Formula & Space group & System & Theory & Remark & Result & observed \\
\hline
H8TiP2F6 & P-3m1 & - & LDA & doubtful & m$_h$* (harmonic average over directions) 8.177 m0 & - \\
Ag$_{12}$NbSb$_2$Zr & I4/mmm, No. 139 & at the lattice parameters of ZrNbPd$_{12}$Sb$_2$ & r²SCAN & - & elastic stiffness coefficient c$_{33}$ 261.5 GPa; elastic stiffness coefficient c$_{44}$ 75.99 GPa; ν$_{VRH}$ 0.421 & - \\
Al$_3$Cr$_4$ & I4/mmm, No. 139 & -1.6% isotropic strain within the (001) plane & r²SCAN & doubtful & unit-cell parameter a 2.945 Å; unit cell dimension c 21.23 Å; calculated density 5.212 g/cc; mean distance to the closest neighbouring atom 2.521 Å; shortest Al–X distance (X in the first shell) 2.561 Å; maximum first-shell bond length around aluminum 3.281 Å & - \\
Ca$_2$CuO$_4$Sr & Cmmm, No. 65 & - & SevenNet-l3i5 (machine-learned potential) & - & softest optical mode frequency at q = 0 (negative if unstable) -173.8 cm^-1 & - \\
Pt3FePdNi3 & P4mm & - & MACE-MPA-0 (machine-learned potential) & - & Voigt–Reuss–Hill shear modulus 76.19 GPa; E$_{Hill}$ 203.5 GPa; elastic stiffness coefficient c$_{11}$ 342.9 GPa; elastic stiffness coefficient c$_{12}$ 119.1 GPa; elastic stiffness coefficient c$_{13}$ 175.0 GPa; elastic stiffness coefficient c$_{33}$ 242.5 GPa & - \\
InAl5As3Sb3 & P3m1 & - & r²SCAN & - & S-wave velocity of the polycrystalline material 2.853 km/s; Debye temperature from elastic constants 314.5 K & - \\
HfTaW$_4$ & C2/m, No. 12 & - & N12 & - & density of states within about 0.2 eV of the Fermi energy 0.619 states/eV per atom & - \\
Co$_2$NiPt$_6$ & Fmmm, No. 69 & - & r²SCAN & - & calculated bandgap energy 0.0 eV & - \\
NiV$_3$ & Pm$\bar{3}$n, No. 223 & - & MACE-MPA-0 (machine-learned potential) & - & average volume per atom 13 Å^3/atom & - \\
InSc$_2$Te & P6$_3$/mmc, No. 194 & - & HSE06 & - & calculated bandgap energy 0.0 eV & - \\
Ge$_2$V & P6$_2$22, No. 180 & -1% isotropic strain within the (0001) plane & MACE-MPA-0 (machine-learned potential) & - & strain-induced change in total energy 2.765 meV/atom; average in-plane stress (tensile positive) -3.112 GPa & - \\
AcCoO$_6$Ru & P$\bar{3}$1m, No. 162 & - & PBEsol & - & maximum local spin moment 0.753 μ_B & - \\
As$_4$HgIn$_4$Se & R3m, No. 160 & shear strain of +0.75% between the [0001] and [1$\bar{1}$00] directions & PBEsol & - & strain-induced change in total energy 0.102 meV/atom; shear stress 0.154 GPa & - \\
Hg$_2$S$_3$Sn$_2$Te & P4mm, No. 99 & - & PBEsol & - & ΔE$_f$ -0.2 eV per atom & - \\
F$_6$MgTi & P$\bar{3}$1c, No. 163 & - & MVS & - & calculated smallest direct gap 5.357 eV & - \\
rutile-type O$_2$W & - & - & WC & - & average volume per atom 11 Å^3/atom & O2W (P21/c): volume = 11.09 Å³/atom (diffraction) \\